DFT results

Calculations on MgZnTe2 (No. 156) (+1.5% biaxial strain in the (11-20) plane) with LAK yield a volume of 33 A^3/atom.
With PET-MAD-S 1.6 (machine-learned potential), we obtain for Mg3SeTe2 (No. 12) a volume of 24 A^3/atom.
Calculations on GeSe2 (No. 164) with r²SCAN+rVV10 yield a volume of 23 A^3/atom.
With GGA-PBEsol, we obtain for Fe2CoNi (P4/mmm) a volume of 11 A^3/atom.
Experimentally, unstrained Gd2O3 (Ia-3) has a volume of 15.70 Å³/atom (diffraction). Calculations on hexagonal Gd2O3 (P-3m1) (+0.5% biaxial strain in the (0001) plane) with rigid-ion Morse (force field) yield a volume of 15 A^3/atom.
With PET-OMat-S (machine-learned potential), we obtain for D023 HfAl3 (+2% biaxial strain in the (110) plane) a volume of 18 A^3/atom.
With DFT-LDA, we obtain for BiVP2Br2 (No. 187) a volume of 23 A^3/atom.
When Na2Te (Fm-3m) is measured, the volume is 32.60 Å³/atom (diffraction). With DFT-LDA, we obtain for Na2Te (No. 225) a volume of 30 A^3/atom.
Calculations on Si7Ge3Sn4 (R3m) with r2SCAN meta-GGA yield a volume of 25 A^3/atom.
With SevenNet-l3i5 (machine-learned potential), we obtain for Al4MgZnO8 (No. 216) (-2% biaxial strain in the (111) plane) a volume of 9 A^3/atom.
Calculations on Li3MnNi2O6 (C2/m) with PBE+U yield a volume of 9 A^3/atom.
With r2SCAN meta-GGA, we obtain for HfNbAlC (No. 164) a volume of 15 A^3/atom.
Calculations on Al2B2N3P (No. 25) with rVV10 yield a volume of 13 A^3/atom.
With EAM (force field), we obtain for Pt2CuAl2 (P3m1) a volume of 15 A^3/atom.
With GGA-PBE, we obtain for NaLiTaNbO6 (No. 146) a volume of 12 A^3/atom.
Calculations on Sr2SnZrS2O4 (No. 87) with MACE-MPA-0 (machine-learned potential) yield a volume of 17 A^3/atom.